Calculated properties

According to rVV10, Heusler Co2TiSn (space group Fm-3m) has a volume of 14.3 Å^3/atom. Measurements on it find a volume of 13.91 Å³/atom (diffraction).
At the optB86b-vdW level, L12 Au3Pd (space group Pm-3m, #221) shows a unit-cell edge length a of 4.064 Å.
At the r²SCAN level, scheelite-type calcium molybdate (space group I41/a, #88) shows a unit-cell parameter c of 11.379 Å. Measurements on CaMoO4 (I41/a) find a = 5.226, c = 11.43 Å (scheelite, 298 K, X-ray diffraction).
According to B3LYP, Y3Ga5O12 (space group Ia-3d) has a static ε_r of 13.3. When it is measured, the static permittivity is 12.6 (garnet).
According to BLYP, α-silver gallium oxide has a formation energy of -1.25 eV/atom.
According to vdW-DF3-opt2, rock-salt CaO (space group Fm-3m) (remark: without LO-TO splitting) has a top zone-centre optical mode of 281 cm^-1. Experiment gives CaO (Fm-3m) a highest zone-centre phonon of 295 cm⁻¹ (infrared dielectric response).
According to revPBE, WAl6Ca4O16 (space group I-43m, #217) has a formation energy of -2.81 eV/atom.
At the r2SCAN+D4 level, alpha-iron(III) oxide (space group R-3c, #167) shows a unit-cell edge length a of 4.997 Å and a unit-cell parameter c of 13.718 Å. Measurements on it find a = 5.04, c = 13.76 Å (hematite).
At the PBE0 level, PbBi2S4 (space group Pnma) (remark: it relaxed far from the starting structure) shows a computed min. direct gap of 2.33 eV.
According to vdW-DF3-opt2, GdNi (space group Cmcm) has a volume of 19.9 Å^3/atom. Measurements on it find a volume of 20.62 Å³/atom (diffraction).
At the PBE+U level, BaFe12O19 (space group P63/mmc) shows a computed bandgap energy of 1.30 eV.
According to r2SCAN0, La2O2Te (space group I4/mmm) has a unit-cell edge length a of 4.120 Å and a unit-cell parameter c of 13.133 Å. In the lab, it shows a = 4.12, c = 13.1 Å (tetragonal).